B2 AlCo by DFT (r2SCAN) -> transverse wave speed cT in a polycrystalline solid 4.693 km s⁻¹, ΘD (elastic) 690.0 K; vs observed: Debye temperature 630 K (calorimetric, adiabatic low-temperature calorimetry)
Ag2AuNi [R3m] by PBEsol+DMFT -> maximum PM-phase persistent d-shell moment 0.520 μB, largest instantaneous d-shell magnetic moment 1.026 μB, quasiparticle mass enhancement factor m*/mb 2.776
AsBaBiCaO6 [R3], on the lattice of BaCaBiSbO6 by SOGGA11 -> mean high-frequency relative permittivity 5.520, long-wavelength refractive index n∞ averaged over polarisation directions 2.349, birefringence (ne − no) -0.112
BaSbSc [P4/nmm] by hybrid DFT (HSE06) -> calculated band gap 0.00 eV
ordered MgS0.5Se0.5 [R-3m] by hybrid DFT (HSE06) -> calculated band gap 2.90 eV
Nb5Pb3 [Cmmm] by HISS -> density of states within about 0.2 eV of the Fermi energy 0.486 states/eV per atom
Ba2ZrGeO6 [Fm-3m] by DD-RSH-CAM+SOC -> calculated band gap 6.93 eV
BaCuAs2 [Cmcm] by hybrid DFT (HSE06) (remark: without LO-TO splitting) -> maximum zone-center phonon frequency (no LO-TO splitting) 193 cm-1